cubic AuSn₃ [Pm3̄m, #221] | PBEsol | heat of formation 0.02 eV per atom
monoclinic GeSi₂O₆ [C2, #5] | PW91 | average electron effective mass 0.54 m_e
orthorhombic Ge₂InSb₃Se₈ [C222, #21] | MACE-MPA-0 (machine-learned potential) | lowest optical-branch frequency at the BZ center (negative for an imaginary mode) -93.66 cm⁻¹
fluorite CdF2 [Fm-3m] | PBE | heat of formation -2.22 eV per atom [observed: formation enthalpy = -700.4 kJ/mol (C1 (fluorite), 298.15 K)]
monoclinic ordered MgSn₀.₅Ge₀.₅O₂ [Cm, #8], -3% strain along the [100] axis, no transverse cell relaxation | rev-vdW-DF2 | hole effective mass m_h* harmonically averaged over directions 0.633 m_e | elastic strain energy 6.768 meV atom⁻¹ | uniaxial stress (+ tensile, − compressive) -5.494 GPa
orthorhombic ordered Hg₀.₅Cd₀.₅Se₀.₅Te₀.₅ [Pmm2, #25] | PBE | cell parameter a 4.547 angstrom | cell parameter along the b axis 4.558 angstrom | length of lattice vector c 6.406 angstrom | ρ 6.498 g cm⁻³ | average nearest-neighbor distance 2.750 angstrom
hexagonal platinum monoboride [P6₃/mmc, #194] | WC | electronic density of states near the Fermi level (within about 0.2 eV) 0.471 states/eV per atom | ⟨v_F⟩ 5.551 10⁵ m/s
monoclinic TaNbO₅ [P2/m, #10] | r2SCAN | atomic volume 12.3 Å³/atom
Sr2MgB2S6 [C2/m] | HSE06+D3(BJ) | theoretical direct band gap 2.677 eV
NiAs-type magnesium selenide | PBE | theoretical E_gap 2.19 eV [observed: MgSe (zinc blende, F-43m): band gap = 4.05 eV (300 K)]
α-caesium lead bromide, pressure: 1 GPa | PBE | theoretical E_gap 1.62 eV
cubic CuRu [Pm3̄m, #221], lattice parameters set to TiRu values | AM05 | net magnetic moment μ 0.00 μ_B/atom
B2NSb [R3m] | WC | atomic volume 11.9 Å³/atom
hexagonal boron monoarsenide [P6₃/mmc, #194], +4.5% uniaxial strain parallel to [112̄0] | vdW-DF | atomic volume 21.4 Å³/atom [observed: unstrained BAs (F-43m): volume = 13.63 Å³/atom (diffraction)]
orthorhombic SnGePb [Imm2, #44] | PET-OMat-S (machine-learned potential) | B_0 36 GPa
rhombohedral GeSi₁₃ [R3m, #160] | PBEsol | hole effective mass m_h* harmonically averaged over directions 0.215 m_e